Compound	Symmetry	Case	Functional	Remark	V/N [A^3/atom]	experiment
LiHfRhSn	F$\bar{4}$3m	-	PET-OMAD-S (machine-learned potential)	-	16.2	-
PbAgO$_2$	P4/mmm	-	r2SCAN	-	15.2	-
ScTe	P63/mmc	+1.6% biaxial strain in the (0001) plane	PET-OMat-S (machine-learned potential)	-	26.0	unstrained ScTe (P63/mmc): volume = 24.71 Å³/atom (293 K, diffraction)
silicon carbide (SiC)	Imm2	(010) biaxial strain, ε = +2.25%	CHGNet 0.3.0 (machine-learned potential)	-	11.1	unstrained SiC (R3m): volume = 10.36 Å³/atom (diffraction)
WTa	Fd$\bar{3}$m	-	PBEsol	-	16.5	-
ScPtAg	I4mm	-	r2SCAN	-	17.7	-
Pt$_2$Cu$_5$Ni	I4/mmm	(100) biaxial strain, ε = +1%	PBEsol	-	12.3	-
CdAlAsSe	R3m	(0001) biaxial strain, ε = -3%	r2SCAN	-	24.4	-
La$_2$SbSe	C2/m	-	r2SCAN	-	32.0	-
MgPtCuTl	F$\bar{4}$3m	-	PBEsol+SOC	-	16.5	-
ordered Sn$_{0.5}$Ge$_{0.4}$Si$_{0.1}$	I$\bar{4}$	-	PBEsol	-	28.3	-
BaMg2Pt	R3m	-	MACE-MPA-0 (machine-learned potential)	-	28.7	-
Ca2NiPtGa	Imm2	at 6 GPa	MS-PBEl	-	19.1	-
Ag2ZnSiO4	Pc	-	WC	-	12.8	volume = 12.98 Å³/atom (diffraction)
CuAgCl$_2$	P$\bar{4}$m2	-	GFN1-xTB (tight binding)	doubtful: it relaxed to a cell whose proportions differ from the given one's by over 8%	23.8	-
zinc-blende gallium(III) arsenide	F$\bar{4}$3m	uniaxial strain ε = +3.6% along [111]	Tersoff (force field)	-	23.0	unstrained GaAs (F-43m): volume = 22.59 Å³/atom (diffraction)
potassium cyanide (KCN)	Pmmn	-	r2SCAN+D3(BJ)-ATM	-	22.1	-
Ga2AlN3	I-4m2	-1.5% biaxial strain in the (110) plane	LDA	-	10.9	-
Ag$_2$GeS$_3$	Imm2	-	r2SCAN	-	22.2	Ag2GeS3 (Cmc21): volume = 22.06 Å³/atom (diffraction)
YMn2Ga2C	P4/mmm, No. 123	-2% [100] uniaxial strain	HSE06	-	15.2	-
Ti2CSb	P63/mmc	-	r2SCAN+SOC	-	14.9	-
LiO4Cl	I-42m	-	PBEsol	-	12.2	LiO4Cl (Pnma): volume = 12.05 Å³/atom (diffraction)
BiSbGeO$_5$	Cm	-	HSE06	-	14.7	-
Ba$_3$CaFe$_2$O$_9$	P$\bar{3}$m1	-	r2SCAN	-	13.1	-